DFT results

compound & space group & case & functional & volume [A^3/atom] & measured \\
\hline
orthorhombic SnPd & - & - & DFT (r2SCAN) & 19.5 & volume = 18.74 Å³/atom (diffraction) \\
GaAl3N4 & Cm & - & DFT (r2SCAN) & 10.7 & - \\
neodymium scandium selenide NdScSe$_{3}$ & #62 & - & r2SCAN+rVV10 & 24.4 & - \\
iron cobalt boride Fe$_{2}$CoB$_{2}$ & #127 & - & DFT (r2SCAN) & 8.7 & - \\
D022 vanadium trialuminide & - & - & DFT (r2SCAN) & 14.4 & - \\
CaHf(BO3)2 & R-3 & - & hybrid DFT (HSE06) & 11.3 & - \\
SrGd2O4 & Pnma & - & DFT (r2SCAN) & 15.1 & volume = 15.12 Å³/atom (diffraction) \\
NaYSe$_{2}$O$_{6}$ & #33 & - & r2SCAN+rVV10 & 14.2 & volume = 14.68 Å³/atom (diffraction) \\
Bi$_{2}$SbTe$_{3}$ & #164 & - & rev-vdW-DF2 & 34.1 & - \\
pentasodium aluminate & #61 & - & r2SCAN0 & 12.9 & volume = 13.29 Å³/atom (diffraction) \\
titanium silicide Ti$_{3}$Si & #194 & - & DFT (r2SCAN) & 15.4 & - \\
Sc3Ni4Si4 & Immm & - & DFT (r2SCAN) & 14.1 & - \\
manganese platinum germanide MnPt$_{7}$Ge$_{2}$ & #139 & - & DFT (r2SCAN) & 16.0 & - \\
Sc5Sb4Te & Immm & - & r2SCAN+rVV10 & 25.1 & - \\
bismuth niobium oxide Bi$_{3}$NbO$_{7}$ & #2 & - & r2SCAN+rVV10 & 15.7 & - \\
barium bismuth oxide BaBi$_{2}$O$_{4}$ & #12 & - & HSEsol & 21.0 & - \\
IrIn$_{2}$ intermetallic & #70 & - & DFT (r2SCAN) & 20.0 & - \\
W$_{2}$CuAl$_{5}$ intermetallic & #115 & - & DFT (r2SCAN) & 14.4 & - \\
barium zinc niobate & #164 & - & DFT (r2SCAN) & 13.8 & - \\
AgMg2AlS4 & I-42m & - & DFT (r2SCAN) & 21.9 & - \\
wurtzite-derived orthorhombic zinc tin nitride & #33 & - & hybrid DFT (HSE06) & 13.4 & - \\
aluminium sulfide & #167 & - & r2SCAN+rVV10 & 17.1 & - \\
Ca2NiSi & P-3m1 & no spin & DFT (r2SCAN) & 23.4 & - \\
Ca3SbBO3 & P63/mmc & - & r2SCAN+rVV10 & 18.0 & - \\
HfZr4C4 & P-1 & - & DFT (r2SCAN) & 14.4 & - \\
rubidium niobium sulfide RbNbS$_{5}$ & #14 & - & r2SCANh & 25.2 & - \\
Au2InGaO4 & P-3m1 & - & hybrid DFT (HSE06) & 13.4 & - \\
indium(I) sulfide & #164 & - & r2SCAN+rVV10 & 24.8 & - \\
Cd2Ge2AsP3 & C2 & - & DFT (r2SCAN) & 23.1 & - \\
Sr$_{2}$O$_{5}$S & #12 & - & r2SCAN0 & 15.2 & - \\
strontium tin telluride SrSn$_{3}$Te$_{4}$ & #166 & spin-unpolarized & r2SCAN+rVV10 & 33.2 & - \\
zincblende manganese(II) sulfide & - & - & r2SCAN+rVV10 & 21.0 & volume = 21.95 Å³/atom (diffraction) \\